| Crystal | Symmetry | System | measured | Theory | Remark | Result |
|---|---|---|---|---|---|---|
| tetragonal LaZrGe | P4/nmm | neutral Zr on the La site (Zr_{La}), 24-atom cell | - | r2SCAN+SOC | - | DOS near EF (about ±0.4 eV) 1.039 states/eV per atom |
| tetragonal aluminium niobate | I4₁md | substitutional Cd impurity at the Al site (Cd_{Al}), 1 in 6 | - | HSE06 | - | substitution energy E_sub 7.3 eV |
| cubic Li₃SrNb₄O₁₂ | Im-3 | - | - | LDA | - | DOS near EF (about ±0.4 eV) 0.143 states/eV per atom |
| tetragonal BeZnGe₂N₄ | I-4 | - | - | DD-r2SCANH | - | calculated largest eigenvalue gap in the neighborhood of the Fermi level 4.367 eV; calculated occupied-unoccupied gap 4.367 eV |
| monoclinic WMo₂SSe₅ | Cm | 2D sheet, 2 layers | - | TASK | doubtful | electron affinity (EA) 4.0 eV |
| hexagonal V₂W₃N₅ | P-6m2 | neutral vanadium on the W site (site 2 of 2), 40-atom cell | - | OFR2 | - | DOS near EF (about ±0.4 eV) 0.421 states/eV per atom |
| rhombohedral ordered Cd₀.₈Zn₀.₂O | R3m | (11-20) surface, 7.0 Å film | - | PBEsol | - | surface energy per unit area 0.7 J/m² |
| Hf2TiSi2 | P4/mbm | - | - | HSE06 | - | DOS near EF (about ±0.2 eV) 0.526 states/eV per atom |
| orthorhombic Ba₂CuZn₃Sn₄ | C222 | substitutional Al impurity at the Sn site (Al_{Sn}) (site 1 of 3), 1 in 12 | - | BEEF-vdW | doubtful: it includes the strain energy of another functional's geometry | substitution energy E_sub 0.4 eV |
| W5Mo3 | P4/mmm | neutral W vacancy (site 1 of 3), 32-atom cell | - | r2SCAN | - | DOS near EF (about ±0.4 eV) 0.545 states/eV per atom |
| rhombohedral Ca₄N₂ClI | R-3m | (11-20) surface, 9.2 Å film | - | HSE12s | - | calculated smallest direct gap 1.814 eV |
| orthorhombic MnRh₆Cd₄In | Amm2 | - | - | r2SCAN | - | net spin moment 0.4 μ_B/atom |
| Cs2Se2O5 | P1 | - | - | PBEsol | - | cell parameter a 5.357 Å; unit-cell edge length b 6.086 Å; unit-cell parameter c 7.996 Å |
| orthorhombic La₂Au₄Ga₃Al | C222 | substitutional Zn impurity at the Au site (Zn_{Au}) (site 2 of 3), 1 in 12 | - | r2SCAN+SOC | - | DOS near EF (about ±0.4 eV) 0.453 states/eV per atom |
| Cs2Ag2TiS4 | P42/mcm | Nb substituting for Ti, 1 in 4 | undoped Cs2Ag2TiS4 (P42/mcm): optical gap 2.44 eV (at an unstated temperature, from optical measurements) | DD-PBE0 | - | calculated largest eigenvalue gap in the neighborhood of the Fermi level 1.540 eV; calculated occupied-unoccupied gap 1.277 eV; M_tot per cell 1 Bohr magnetons; maximum local spin moment 0.618 Bohr magnetons |
| rhombohedral HfZn₃Ga₃ | R-3m | - | - | OFR2 | - | formation energy from the elements -0.2 eV per atom |
| tetragonal MoGeSi | P4/nmm | (100) surface, 8.5 Å film | - | r2SCAN+SOC | doubtful: it includes the strain energy of another functional's geometry | surface energy per unit area 2.1 J/m² |
| monoclinic Hf₅NbIn₂ | C2/m | substitutional Sn impurity at the In site (Sn_{In}), 1 in 8 | - | HSE06 | - | DOS near EF (about ±0.4 eV) 0.581 states/eV per atom |
| tetragonal W₂CoPt | I4/mmm | (100) surface, 3.8 Å film | - | PBEsol+DMFT | - | max. long-lived d moment (PM state) 0.441 Bohr magnetons; max. instantaneous d moment 1.529 Bohr magnetons; quasiparticle mass enhancement factor m*/mb 1.306 |
| PtZn4Ag4 | Cm | - | - | PET-OMat-S (machine-learned potential) | - | mean atomic volume 16 Å3/atom |
| tetragonal AgSn₂ | I4/mmm | neutral Sn-site vacancy (V_{Sn}), 27-atom cell, Ag-rich | - | HSE06 | doubtful: it includes the strain energy of another functional's geometry | ΔEf 0.5 eV |
| Li2PtH6 | Fm-3m | (111) surface, 3.8 Å film | - | optB88-vdW | - | electron affinity (EA) 2.6 eV |
| orthorhombic Sn₃SiGe₄C₈ | Fmm2 | - | - | HSE06 | - | average distance between Sn and its 4 nearest neighbours 2.141 Å |
| tetragonal MnPt₂Ag | P4/mmm | - | - | PBEsol | - | DOS near EF (about ±0.4 eV) 0.688 states/eV per atom; maximum local spin moment 3.401 Bohr magnetons |